PBEsol predicts that InPd$_{6}$Gd$_{2}$ (P-3m1) (+1.5% [0001] uniaxial strain) has a volume of 18.6 Å³/atom.
PET-OMat-S (machine-learned potential) predicts that NbFe2Pd8 (C2/m) has a volume of 15.0 Å³/atom.
SevenNet-0 (machine-learned potential) predicts that RhCs$_{2}$F$_{5}$ (P4/mmm) has a volume of 22.7 Å³/atom.
r²SCAN+D3(BJ) gives C$_{4}$H$_{10}$Te (P1) a volume of 9.6 Å³/atom.
PBEsol predicts that Mn$_{3}$S$_{2}$Se (P6$_{3}$mc) has a volume of 22.4 Å³/atom.
r2SCAN predicts that Sc$_{3}$SbIn$_{2}$F$_{14}$ (Imm2) has a volume of 15.2 Å³/atom.
LDA gives Hg$_{2}$PoTe (P4/mmm) (+3% [110] uniaxial strain) a volume of 28.3 Å³/atom.
PET-MAD-S 1.6 (machine-learned potential) gives PbCsH (P2$_{1}$/m) a volume of 35.9 Å³/atom.
HSEsol gives In2B2NAs3 (Amm2) (at 3 GPa) a volume of 16.4 Å³/atom.
PBEsol gives SnSbSe$_{2}$ (P2$_{1}$/m) (-1.5% biaxial strain parallel to (001)) a volume of 25.9 Å³/atom.
MACE-MPA-0+D3(BJ) (machine-learned potential) predicts that Sn$_{2}$RbCsO$_{3}$ (R-3m) has a volume of 26.3 Å³/atom.
SevenNet-0 (machine-learned potential) predicts that Rb2PdPtO4 (Amm2) (-2.4% biaxial strain in the (100) plane) has a volume of 21.6 Å³/atom.
rev-vdW-DF2 gives ZrTaNbMoS8 (Cm) a volume of 19.6 Å³/atom.
When UO3 (Pm-3m) is measured, the volume is 17.82 Å³/atom (diffraction). LDA+U gives UO$_{3}$ (uranium(VI) oxide) (P2$_{1}$2$_{1}$2$_{1}$) a volume of 13.2 Å³/atom.
HSE06 gives YC (P63/mmc) a volume of 16.6 Å³/atom.
PET-OMat-S (machine-learned potential) gives Cs4Li3AgTi2Te8 (C2) (+2% biaxial strain in the (001) plane) a volume of 38.8 Å³/atom.